[r2SCAN] Pt2Pd4B in Fddd, neutral B vacancy, 28-atom cell: average outward relaxation of the first-neighbor shell around the defect = -0.086 Å, maximum host-atom displacement = 0.087 Å
[PBEsol] Ag₄Al₃Sr₂Zn in P4̄m2, neutral Al vacancy (5-fold site), supercell size: 40 atoms: density of electronic states g(E) within roughly 0.4 eV on either side of the Fermi level = 0.529 states/eV per atom
[HSE06+D3] ordered In₀.₇₅Ga₀.₂₅Te₀.₁₂₅Se₀.₈₇₅ in Cm: calculated smallest valence-to-conduction band gap at the same k-point = 1.247 eV
[HSE06] SnYbZn (101̄0) in P6₃mc, 4.0 Å thick film (remark: doubtful: it includes the strain energy of another functional's geometry): specific surface energy = 0.97 J/m2
[RS-DDH+SOC] BaIn₂O₄ in P2₁/m: calculated widest band gap in the vicinity of the Fermi level = 4.465 eV, calculated energy of the lowest unoccupied state relative to the highest occupied state = 4.465 eV; vs expt.: BaIn2O4 (monoclinic, P21/c): band gap = 2.8 eV (powder, diffuse reflectance)
[r2SCAN] CdHg2Te3 in Cmc21: mean nearest-neighbour (NN) distance of mercury for a coordination number of 4 = 2.848 Å
[r2SCAN+rVV10] davemaoite (calcium metasilicate) in Pm3̄m, W at the Si position, 1 of 8 replaced (remark: doubtful: differences from other cells or methods may come from unequal k-meshes, smearings or other settings): largest local magnetic moment (spin contribution) = 0.989 μ_B
[HSE06+D3(BJ)] Se₂Te in C2, Sb at the Te position, 1 of 8 replaced: substitutional energy = -0.15 eV
[AM05] Cr₂W in Fd3̄m, neutral W vacancy, supercell size: 24 atoms: density of electronic states g(E) within roughly 0.4 eV on either side of the Fermi level = 1.077 states/eV per atom
[MS-B86bl] Si₂Ta₃ in P4/mbm: volume per atom = 15.6 A^3/atom
[HSE06] Ge₂MoSi₂V in Aem2: calculated band-gap energy = 0.00 eV
[LDA] MgNi₈Zr₃ in Cm, neutral Zr vacancy (next to 3 Mg, 12 Ni and 1 Zr), 36-atom simulation cell, with respect to the elemental phases (remark: doubtful: it includes the strain energy of another functional's geometry): E_form = 2.09 eV